Calculated properties

formula	space group	system	functional	remark	result	expt.
Janus PtSSe	-	-	PBE+D3(BJ)	-	V/N 18.4 A^3/atom	-
Zn3STe2	Cm, No. 8	biaxial ε∥ = -1.5%, (010) plane	DFT-PBE	-	longest Te bond length in the first coordination shell 2.709 angstrom; strain perpendicular to the (010) plane 1.091 %	-
CaCd2Sb2	P-3m1, No. 164	-	DFT-PBEsol	-	unit-cell parameter a 4.639 angstrom; c-axis length 7.489 angstrom; theoretical density 6.048 g/cm³; nearest-neighbor distance averaged over all atoms 2.931 angstrom	a = 4.649, c = 7.597 Å (diffraction)
MnFePt6	Fm-3m, No. 225	-	DFT-r2SCAN	-	largest atomic spin magnetic moment 4.073 μ_B; ν_VRH 0.330; longitudinal wave velocity of the polycrystalline aggregate 4.457 km/s; vt (polycrystal) 2.244 km/s; elastic Debye temperature θD 305.0 K	-
FePtPdNi	Pmmm	-	LDA (VWN)	-	total magnetic moment per atom 1.14 μB per atom	-
PbCd5S3Se3	Cm	-	optB88-vdW	doubtful: it includes the strain energy of another functional's geometry	formation energy from the elements -0.59 eV/atom	-
Ga5AlN6	P31m, No. 157	biaxial ε∥ = +1.5%, (0001) plane	DFT (LDA)	-	computed min. direct gap 2.184 eV	-
PbZnSe2	P3m1	-	PET-MAD-S 1.6 (machine-learned potential)	-	c11 60.46 GPa; c12 25.51 GPa; c13 14.63 GPa; c33 34.97 GPa; c44 -31.00 GPa	-